DFT results

rhombohedral Zr$_{6}$Ag$_{7}$F$_{31}$ (space group R$\bar{3}$), -0.5% uniaxial deformation along [11$\bar{2}$0] / HSE06 hybrid DFT / unit cell dimension c 9.923 Å / density ρ 5.582 g cm⁻³ / nearest-neighbor distance averaged over all atoms 2.171 Å / shortest bond length from Ag to its first coordination sphere 2.475 Å / longest Ag–X distance (X = first-shell neighbor) 3.169 Å / average transverse strain 0.190 %; vs measured: unstrained Zr6Ag7F31 (R-3): a = 14.009, c = 9.79 Å (diffraction)
tetragonal Mg$_{3}$BN$_{3}$ (space group P4/mmm), (100) plane strained biaxially by +1.5% / HSE06 hybrid DFT / unit cell dimension c 7.977 Å / density ρ 2.735 g cm⁻³ / nearest-neighbor distance averaged over all atoms 1.763 Å / shortest bond length from Mg to its first coordination sphere 2.042 Å / longest Mg–X distance (X = first-shell neighbor) 2.270 Å / strain perpendicular to the (100) plane -0.334 %; vs measured: Mg3BN3 (tetragonal, high-pressure phase): density 2.75 g/cm³
rhombohedral Al$_{4}$Pt$_{2}$Ti (space group R$\bar{3}$m), (11$\bar{2}$0) plane strained biaxially by -0.75% / r2SCAN meta-GGA / unit cell dimension c 20.73 Å / density ρ 8.287 g cm⁻³ / nearest-neighbor distance averaged over all atoms 2.540 Å / shortest bond length from Ti to its first coordination sphere 2.704 Å / longest Ti–X distance (X = first-shell neighbor) 2.991 Å / strain perpendicular to the (11$\bar{2}$0) plane 0.777 %
tetragonal SnO (space group I4/m), (100) plane strained biaxially by -1.2% / r2SCAN+rVV10 / unit cell dimension c 3.220 Å / density ρ 5.328 g cm⁻³ / nearest-neighbor distance averaged over all atoms 2.105 Å / shortest bond length from O to its first coordination sphere 2.103 Å / longest O–X distance (X = first-shell neighbor) 2.124 Å / strain perpendicular to the (100) plane 1.171 %; vs measured: unstrained SnO (tP4, P4/nmm): density 6.45 g/cm³
MgHf2Ni4Al (space group P-3m1), +1% biaxial strain in the (10-10) plane / r2SCAN meta-GGA / unit cell dimension c 8.030 Å / density ρ 9.095 g cm⁻³ / nearest-neighbor distance averaged over all atoms 2.512 Å / shortest bond length from Ni to its first coordination sphere 2.452 Å / longest Ni–X distance (X = first-shell neighbor) 2.821 Å / strain perpendicular to the (10$\bar{1}$0) plane -0.958 %
hexagonal AuYO$_{2}$ (space group P6$_{3}$/mmc), +3% uniaxial deformation along [11$\bar{2}$0] / DFT (PBEsol) / unit cell dimension c 11.87 Å / density ρ 8.043 g cm⁻³ / nearest-neighbor distance averaged over all atoms 2.068 Å / shortest bond length from Y to its first coordination sphere 2.258 Å / longest Y–X distance (X = first-shell neighbor) 2.287 Å / average transverse strain -0.735 %
rhombohedral graphite (C) (space group R$\bar{3}$m), -0.75% uniaxial deformation along [11$\bar{2}$0] / r2SCAN+rVV10 / unit cell dimension c 10.02 Å / density ρ 2.298 g cm⁻³ / nearest-neighbor distance averaged over all atoms 1.412 Å / shortest bond length from C to its first coordination sphere 1.412 Å / longest C–X distance (X = first-shell neighbor) 1.419 Å / average transverse strain 0.031 %; vs measured: unstrained C (graphite, rhombohedral, R-3m): a = 2.46, c = 10.06 Å; unstrained C (hex, P63/mmc): density 2.26 g/cm³
tetragonal Ga$_{5}$OsU (space group P4/mmm), (100) plane strained biaxially by +2% / DFT (PBEsol) / unit cell dimension c 6.742 Å / density ρ 10.15 g cm⁻³ / nearest-neighbor distance averaged over all atoms 2.661 Å / shortest bond length from Ga to its first coordination sphere 2.528 Å / longest Ga–X distance (X = first-shell neighbor) 3.071 Å / strain perpendicular to the (100) plane -1.204 %; vs measured: unstrained Ga5OsU (HoGa5Co type, P4/mmm): a = 4.318, c = 6.813 Å